DFT results

We ran PBEsol on collapsed tetragonal CaFe$_{2}$As$_{2}$ [I4/mmm, tetragonal] and found that its ΔH$_{f}$ is -0.60 eV per atom.

When the point defect S$_{P}$ (next to 2 P) in HgP$_{4}$ [P2$_{1}$/c, monoclinic] (1 in 24) is calculated with r2SCAN, the calculated largest gap near E$_{F}$ is 0.743 eV and the calculated energy gap between occupied and unoccupied states is 0.000 eV.

When HfLiGa [P$\bar{6}$m2, hexagonal] is calculated with PBE, the electronic density of states near the Fermi level (within about 0.2 eV) is 0.565 states/eV per atom and the mean Fermi speed is 3.632 10⁵ m/s.

We ran SevenNet-0 (machine-learned potential) on the neutral point defect F$_{i}$ in ordered Sn$_{0.25}$Ge$_{0.75}$Se$_{0.5}$Te$_{0.5}$ [P1, triclinic] (32-atom cell, from the pure elements) (remark: doubtful) and found that its E$_{f}$ is -2.26 eV.

We ran r2SCAN on a (1 0 0) slab of Ti$_{2}$Mo$_{2}$CN$_{3}$ [Imm2, orthorhombic] (4.3 Å film) (remark: doubtful: it includes the strain energy of another functional's geometry) and found that its specific surface energy is 2.88 J m⁻².

We ran PBE+D3(BJ) on a (0 0 1) slab of orthorhombic Ca$_{3}$NAs (13.3 Å film) (remark: doubtful: it includes the strain energy of another functional's geometry) and found that its specific surface energy is 1.07 J m⁻².

We ran r²SCAN+rVV10 on the (11-20) surface of Ga2AlAs3 [P3m1] (10.0 Å film) and found that its electron affinity is 4.27 eV.

We ran LDA on ordered Ta$_{0.5}$Nb$_{0.5}$N [Imm2, orthorhombic] and found that its electronic density of states near the Fermi level (within about 0.4 eV) is 0.098 states/eV per atom.

We ran PBE+D3 on zinc-blende CdS and found that its average volume per atom is 25.4 Å³/atom. Measurements on it find a volume of 24.81 Å³/atom (diffraction).

We ran PBE on an isolated sheet of 1T-PtSSe (4 layers) (remark: doubtful) and found that its WF is 5.67 eV.

We ran PBEsol on a (0 0 1) slab of Ni$_{3}$Sn$_{2}$Sb$_{2}$ [C2/m, monoclinic] (10.1 Å film) and found that its electronic density of states near the Fermi level (within about 0.2 eV) is 0.535 states/eV per atom.

We ran PBEsol on a neutral Ba vacancy (next to 8 Ba) in Ba3Sr [Fm-3m] (32-atom cell) and found that its average outward breathing displacement of the defect's nearest neighbours is -0.149 Å and its largest displacement of a host atom is 0.187 Å.

When NbMoSSe$_{3}$ [P3m1, trigonal] is calculated with r²SCAN+D3(BJ) (remark: doubtful), the electronic density of states near the Fermi level (within about 0.4 eV) is 0.360 states/eV per atom.

When Sr$_{2}$TaTiO$_{6}$ [Fm$\bar{3}$m, cubic] is calculated with PBEsol, the mass per unit volume is 6.667 g/cm^3, the mean NN distance is 2.141 Å, the length of lattice vector a is 7.928 Å, the average distance from Ti to its 6 nearest neighbors is 1.973 Å and the average distance from Ta to its 6 nearest neighbors is 1.991 Å.

When the point defect B$_{Sn}$ (next to 1 C) in Sn$_{2}$CGe [Cm, monoclinic] (1 in 18) is calculated with r2SCAN, the electronic density of states near the Fermi level (within about 0.4 eV) is 0.094 states/eV per atom.

We ran PBE on Cl substituting for Se (next to 2 Hf and 1 Ti) in a sheet of HfTiSe4 (12.5% Cl) and found that its distance between the outermost atomic planes is 3.237 Å, its mean dopant–neighbour distance over the 3 closest atoms is 2.633 Å and its areal strain based on area per atom is -0.855 %.

We ran rigid-ion Morse (force field) on a (0 1 0) slab of ordered Mg$_{0.5}$Zn$_{0.5}$O [Pmmn, orthorhombic] (8.5 Å film) and found that its specific surface energy is 1.06 J m⁻².

When tolbachite (CuCl$_{2}$) is calculated with LDA, the net magnetization is 0.03 μB per atom.

We ran LDA on the (110) surface of 3C-SiC [F-43m] (7.7 Å film, hydrogen-capped) (remark: doubtful: it includes the strain energy of another functional's geometry) and found that its surface formation energy with respect to the bulk and H$_{2}$ molecules is -0.182 J m⁻².

When TiMo$_{3}$N$_{4}$ [P$\bar{6}$m2, hexagonal] is calculated with r2SCAN, the electronic density of states near the Fermi level (within about 0.4 eV) is 0.411 states/eV per atom.

When a (0 0 1) slab of Si (5.4 Å film, hydrogen-capped) is calculated with HSE06@PBE, the electron affinity is 3.08 eV.

We ran PBEsol on Pb$_{2}$WO$_{5}$ [C2/m, monoclinic] and found that its conduction-band effective mass is 0.85 m_e.

When a (0001) slab of β-Si$_{3}$N$_{4}$ (5.8 Å film) is calculated with SevenNet-l3i5 (machine-learned potential), the specific surface energy is 2.62 J m⁻². In experiments on Si3N4 (phase not stated), the mean surface energy is 1.8 J/m² (clean powder surface).

We ran PBE+D3(BJ) on the point defect N$_{Se}$ (next to 3 W) in ordered W$_{0.5}$Mo$_{0.5}$Se$_{2}$ [P$\bar{6}$m2, hexagonal] (1 in 16) (remark: doubtful) and found that its net spin magnetisation per cell is 0.069 Bohr magnetons and its highest spin magnetic moment among all atomic sites is 0.011 Bohr magnetons.